Simulation summary

Q: What does r2SCAN+rVV10 give for NaCl-type LaSb?
A: The a-axis lattice constant is 6.532 angstrom.
As measured, LaSb (Fm-3m) has a = 6.48 Å (NaCl type (B1)).

Q: What does PBE0 give for hexagonal P4O10?
A: The a-axis lattice constant is 11.313 angstrom and the c is 13.855 angstrom.
Experimentally, it has a = 10.29, c = 13.35 Å.

Task: estimate the vdW-DF3-opt2 result for tetragonal Mo5Si3 (space group I4/mcm).
Answer: a-axis lattice constant 9.653 angstrom and c 4.896 angstrom
As measured, it has a = 9.648, c = 4.913 Å (W5Si3 type).

Task: estimate the r2SCAN+D4 result for B20 CoSi (space group P213).
Answer: a-axis lattice constant 4.370 angstrom
Measurements on it find a = 4.447 Å (FeSi type (B20), X-ray diffraction).

Task: estimate the HSEsol result for BiTeI (space group P3m1).
Answer: a-axis lattice constant 4.329 angstrom and c 6.940 angstrom
As measured, BiTeI (P3m1) has a = 4.31, c = 6.83 Å (CdI2 type (C6)).

Q: What does r2SCAN+rVV10 give for Tl3AsS4 fangite?
A: The a-axis lattice constant is 8.889 angstrom, the lattice constant b is 10.781 angstrom and the c is 9.083 angstrom.
In experiments on it, a = 8.894, b = 10.855, c = 9.079 Å (diffraction, on the paper's own axes).

Task: estimate the revPBE result for tetragonal BaC2 (space group I4/mmm).
Answer: a-axis lattice constant 4.449 angstrom and c 7.283 angstrom
Experimentally, it has a = 4.394, c = 7.125 Å (powder, diffraction).

Q: What does SCAN give for orthorhombic CaGeO3 perovskite?
A: The a-axis lattice constant is 5.289 angstrom, the lattice constant b is 7.452 angstrom and the c is 5.260 angstrom.
In the lab, CaGeO3 (Pnma) shows a = 5.27, b = 7.447, c = 5.261 Å (single crystal, 295 K, single-crystal X-ray diffraction, on the paper's own axes).